[PET-MAD-S 1.6 (machine-learned potential)] trigonal Au2ScYGe2 [P3m1]: formation enthalpy = -0.8 eV/atom
[rev-vdW-DF2] monoclinic GaAs3Sb4Se4Te8 [Pm]: V/N = 28 Å³/atom
[r²SCAN] orthorhombic In3Y3Si [Imm2]: V/N = 26 Å³/atom
[PBEsol0] CTe2 [Pbcn], at 1 GPa: computed VBM–CBM gap = 1.6 eV
[PBEsol] tetragonal AlNa2H5 [P4/mmm], (110)-plane biaxial strain: +1.2%: direction-averaged hole mass mh (harmonic mean) = 0.895 m0, median photon energy of the optical transitions = 6.632 eV, ΔE vs. the undeformed cell = 0.477 meV atom⁻¹, average in-plane stress (σxx + σyy)/2 (tensile > 0) = 0.612 GPa
[SOGGA] C10F8 [P21/c] (remark: doubtful: it includes the strain energy of another functional's geometry): formation enthalpy = -0.7 eV/atom
[HISS] hexagonal Y2GeC [P63/mmc]: frequency of the lowest Γ-point optical mode (negative values denote imaginary frequencies) = 58.10 cm-1
[WC] δ′-dititanium nitride, uniaxial strain ε = -1.2% along [001]: density of states within about 0.2 eV of the Fermi energy = 0.447 states/eV per atom, ΔE vs. the undeformed cell = 1.604 meV atom⁻¹, longitudinal stress in uniaxial tension (+) or compression (−) = -3.423 GPa
[TM] FeAg3 [Pm-3m] (remark: not the ground state): total magnetic moment per atom = 0.8 μB per atom
[r2SCAN+rVV10] PdTe6Br2 [P-1]: V/N = 30 Å³/atom
[BEEF-vdW] AlB2-type chromium diboride (remark: doubtful; without LO-TO splitting): highest phonon wavenumber at q = 0 (without LO–TO splitting) = 922 cm-1
[AM05] tetragonal Cd2Au2ScY [P4/mmm], (110)-plane biaxial strain: -1.5%: density of states within about 0.2 eV of the Fermi energy = 0.474 states/eV per atom
[r²SCAN] orthorhombic ordered W0.75Mo0.25Si2 [Cmmm], +3.6% (010) biaxial strain, out-of-plane dimension fixed: average nearest-neighbour interatomic distance = 2.582 angstrom, shortest Si–neighbor distance in the first coordination shell = 2.559 angstrom, maximum first-shell bond length around silicon = 2.710 angstrom
[DD-RSH-CAM] HP-clinoenstatite magnesium metasilicate: computed min. direct gap = 9.072 eV, median photon energy of the optical transitions = 17.37 eV [lab value: MgSiO3 (enstatite, Pbca): band gap 8.8 eV (300 K, normal-incidence specular reflectance)]
[optB88-vdW] trigonal MoNb2O6 [P-31m], ordered, space group P-31m, 33% unlike pairs (remark: doubtful: it includes the strain energy of another functional's geometry): energy per atom referenced to the P-31m-ordered phase with 67% unlike pairs = -81.92 meV atom⁻¹
[r²SCAN] orthorhombic Co2FeB [Pnma], (100)-plane biaxial strain: -1%: total magnetic moment per atom = 1.3 μB per atom
[HSE06] orthorhombic In3CdZn2Ba6 [Immm]: density of states within about 0.4 eV of the Fermi energy = 0.680 states/eV per atom
[GAM] orthorhombic PdPtFe5Mn [Amm2] (remark: doubtful: it relaxed to a cell whose proportions differ from the given one's by over 8%): density of states within about 0.2 eV of the Fermi energy = 0.777 states/eV per atom, spin polarization around the Fermi energy = -60.62 %, highest spin magnetic moment among all atomic sites = 3.827 μB
[HSE06] rhombohedral Zn4NaAs3 [R-3m], uniaxial strain ε = -1.6% along [11-20]: unit-cell edge length c = 33.07 angstrom, density ρ = 5.179 g/cc, average nearest-neighbour interatomic distance = 2.546 angstrom, shortest Zn–neighbor distance in the first coordination shell = 2.438 angstrom, maximum first-shell bond length around zinc = 2.637 angstrom, mean lateral strain ε_lat = 0.407 % [lab value: unstrained Zn4NaAs3 (R-3m): a = 4.169, c = 32.86 Å (200 K, diffraction)]
[PBEsol] indium monosulfide (InS), sheet: ionization potential (IP) = 6.4 eV
[r²SCAN] monoclinic V2LaO6 [C2/m], (010)-plane biaxial strain: +3%: V/N = 16 Å³/atom
[PET-OMAD-S+D3(BJ) (machine-learned potential)] triclinic C10H10Cl2HgN6O2 [P-1], pressure: 6 GPa: V/N = 9 Å³/atom [lab value: C10H10Cl2HgN6O2 (P-1) at ambient pressure: volume 11.54 Å³/atom (298 K, diffraction)]
[PBEsol+DMFT] tetragonal ZnCo2Gd3 [P4/mmm]: long-time d-shell moment in the paramagnet (maximum over sites) = 0.421 μB, instantaneous d-shell moment (maximum over sites) = 1.497 μB, mass enhancement m*/m = 1.656
[r2SCAN-L] orthorhombic AlTiN2 [Pmma]: density of states within about 0.4 eV of the Fermi energy = 0.429 states/eV per atom
[PBEsol] cubic ordered Si0.5Sn0.5 [Fm-3m]: density of states within about 0.2 eV of the Fermi energy = 0.523 states/eV per atom, Fermi-surface average of vF = 12.91 10⁵ m/s, relative energy vs. the P3m1 polymorph = 129.0 meV atom⁻¹
[PET-OMat-S (machine-learned potential)] orthorhombic Ag3CuLaSi2 [Amm2], (001)-plane biaxial strain: -3%: ΔE vs. the undeformed cell = 12.15 meV atom⁻¹, average in-plane stress (σxx + σyy)/2 (tensile > 0) = -3.676 GPa
[r²SCAN] tetragonal ScKTe4 [P4/nbm]: bulk modulus B0 = 31 GPa
[PBEsol] tetragonal Ni2Pt3Pd2 [I4mm]: V/N = 14 Å³/atom
[SOGGA] SrCu2SiTe4 [I222]: frequency of the lowest Γ-point optical mode (negative values denote imaginary frequencies) = -59.58 cm-1
[GW (G₀W₀@PBE)] hexagonal SbSeCl [P63mc]: computed VBM–CBM gap = 1.6 eV
[r²SCAN] tetragonal In2Co2Ir2FeMn [P-4m2], ordered, space group P-4m2, 33% unlike pairs: V/N = 15 Å³/atom
[HSE06] Cs2TlAlCl6 [Fm-3m], on the lattice of Cs2TlRhCl6: bulk modulus B0 = 23 GPa